First-principles data

Q: What does r²SCAN give for wurtzite CoO (space group P63mc)?
A: The E_form is -1.11 eV atom⁻¹.
In experiments on CoO (cubic, Fm-3m), the formation enthalpy is -237.9 kJ/mol (298.15 K).

Task: estimate the r²SCAN result for Ca2Pt7AlP3 (space group I-4m2).
Answer: E_form -1.01 eV atom⁻¹

Q: What does r²SCAN+rVV10 give for silver(I) perrhenate (space group I4_1/a)?
A: The atomic volume is 13.5 Å³ per atom.
Experimentally, AgReO4 (I41/a) has a volume of 14.18 Å³/atom (297 K, diffraction).

Q: What does band alignment in G0W0 (on r²SCAN's bands) give for a (100) slab of barium metasilicate (space group P2_1/c) (remark: about 1.5 eV less on a face of like energy)?
A: The ionisation energy of the most stable surface (G₀W₀) is 8.31 eV and the E_vac − E_CBM (G0W0, most stable face) is 0.58 eV.